DFT-r2SCAN predicts that tetragonal triuranium silicide (+3.6% biaxial strain in the (100) plane) has a lattice constant c of 8.842 Å, a density of 15.47 g/cm³, a mean distance to the nearest neighbour of 2.891 Å, a shortest distance from Si to its first shell of neighbours of 2.920 Å, a longest distance from Si to its first shell of neighbours of 3.092 Å and a strain normal to the (100) plane of -1.910 %. Experimentally, unstrained U3Si (D0c type, I4/mcm) has a density of 15.3 g/cm³. Experimentally, unstrained U3Si (tetragonal, I4/mcm) has a = 6.033, c = 8.691 Å (X-ray diffraction).

r2SCAN+D3(BJ) gives CuOI (Pna2₁, #33) (remark: doubtful) a lattice constant c of 16.23 Å.

DFT-r2SCAN gives SrCaIrRh3 (R3m) (+2% biaxial strain in the (11-20) plane) a lattice constant c of 13.25 Å, a density of 9.268 g/cm³, a mean distance to the nearest neighbour of 2.828 Å, a shortest distance from Ca to its first shell of neighbours of 3.132 Å, a longest distance from Ca to its first shell of neighbours of 3.359 Å and a strain normal to the (11-20) plane of -1.852 %.

DFT-r2SCAN predicts that hcp aluminum (+1.6% uniaxial strain along [0001]) has a lattice constant c of 4.705 Å and a density of 2.779 g/cm³. In the lab, unstrained Al (phase not stated) shows a density of 2.7 g/cm³ (4.2 K, 99.7% purity).

DFT-r2SCAN gives IrPdNi4Ge4Si2 (I4mm) (+1.6% biaxial strain in the (100) plane) a lattice constant c of 11.63 Å, a density of 8.696 g/cm³, a mean distance to the nearest neighbour of 2.381 Å, a shortest distance from Si to its first shell of neighbours of 2.310 Å, a longest distance from Si to its first shell of neighbours of 2.740 Å and a strain normal to the (100) plane of -1.578 %.

DFT-r2SCAN gives TaCoGa₂ (Cmcm, #63) (remark: doubtful: two programs disagree under PBEsol) a lattice constant c of 6.230 Å.

DFT-r2SCAN predicts that Ta₂Ru₅Co (P4/mmm, #123) (+1.5% biaxial strain in the (100) plane) has a lattice constant c of 7.755 Å, a density of 13.44 g/cm³, a mean distance to the nearest neighbour of 2.683 Å, a shortest distance from Ru to its first shell of neighbours of 2.669 Å, a longest distance from Ru to its first shell of neighbours of 2.790 Å and a strain normal to the (100) plane of -1.767 %.

DFT-PBEsol predicts that NaHg2GaO4 (I-42m) (remark: doubtful) has a lattice constant c of 8.886 Å.

DFT-r2SCAN gives Pd8CuAuIn6 (I4/mmm) (-1% uniaxial strain along [100]) a lattice constant c of 25.44 Å, a density of 11.12 g/cm³, a mean distance to the nearest neighbour of 2.778 Å, a shortest distance from Au to its first shell of neighbours of 2.747 Å, a longest distance from Au to its first shell of neighbours of 3.252 Å and a mean transverse strain of 0.410 %.

DFT-HSE06 gives copper aluminum ditelluride (I-42d, #122) (-0.8% uniaxial strain along [100]) a lattice constant c of 12.05 Å, a density of 5.204 g/cm³, a mean distance to the nearest neighbour of 2.609 Å, a shortest distance from Cu to its first shell of neighbours of 2.602 Å, a longest distance from Cu to its first shell of neighbours of 2.603 Å and a mean transverse strain of 0.350 %. When unstrained CuAlTe2 (I-42d) is measured, a = 5.96, c = 11.78 Å (experimental value quoted from Hahn et al.). When unstrained CuAlTe2 (chalcopyrite, I-42d) is measured, the density is 5.47 g/cm³ (298 K).

DFT-PBEsol predicts that URh₂Ge₂ (I4/mmm, #139) (+2.4% uniaxial strain along [100]) has a lattice constant c of 10.29 Å, a density of 11.54 g/cm³, a mean distance to the nearest neighbour of 2.567 Å, a shortest distance from Rh to its first shell of neighbours of 2.433 Å, a longest distance from Rh to its first shell of neighbours of 2.454 Å and a mean transverse strain of -0.870 %. Experimentally, unstrained URh2Ge2 (ThCr2Si2 type, I4/mmm) has a = 4.155, c = 9.771 Å (polycrystal).

DFT-PBEsol gives RuPt₂AgCu₄ (R-3m, #166) (+0.5% biaxial strain in the (11-20) plane) a lattice constant c of 20.69 Å, a density of 13.34 g/cm³, a mean distance to the nearest neighbour of 2.559 Å, a shortest distance from Pt to its first shell of neighbours of 2.540 Å, a longest distance from Pt to its first shell of neighbours of 3.022 Å and a strain normal to the (11-20) plane of -0.429 %.

r2SCAN+D3(BJ) predicts that SnSe2 (R-3m) (remark: doubtful) has a lattice constant c of 18.99 Å.

DFT-PBEsol gives Ti₃MoRu₃Co (P4mm, #99) (+2% biaxial strain in the (100) plane) a lattice constant c of 12.48 Å, a density of 8.800 g/cm³, a mean distance to the nearest neighbour of 2.620 Å, a shortest distance from Ru to its first shell of neighbours of 2.630 Å, a longest distance from Ru to its first shell of neighbours of 3.302 Å and a strain normal to the (100) plane of -1.556 %.

DFT-PBEsol predicts that AgCu4In3 (P3m1) (remark: doubtful) has a lattice constant c of 17.16 Å.

DFT-r2SCAN gives LaLuV₂O₈ (I-4m2, #119) (-2.4% biaxial strain in the (100) plane) a lattice constant c of 6.236 Å, a density of 5.567 g/cm³, a mean distance to the nearest neighbour of 1.802 Å, a shortest distance from La to its first shell of neighbours of 2.327 Å, a longest distance from La to its first shell of neighbours of 2.517 Å and a strain normal to the (100) plane of 1.372 %.